Sr2TaN3 (C2/c): theory against experiment

Volume: calculated: r2SCANh 17.72 Å³/atom; PBEsol 17.37 Å³/atom; r2SCAN+rVV10 17.53 Å³/atom; SevenNet-l3i5 (machine-learned potential) 18.18 Å³/atom; r²SCAN 17.78 Å³/atom; HSE06 17.78 Å³/atom | measured: 17.68 Å³/atom (diffraction)